MgSiN2 (space group P3m1) (+0.5% biaxial strain in the (0001) plane) was studied in LDA, where its calculated band-gap energy equals 1.36 eV. When unstrained MgSiN2 (wurtzite-type superstructure, orthorhombic, Pna21) is measured, the band gap is 5.6 eV (powder, X-ray absorption and emission spectroscopy).

AlBiO4 (space group P6_3mc) was studied in HSE03, where its calculated band-gap energy equals 1.99 eV.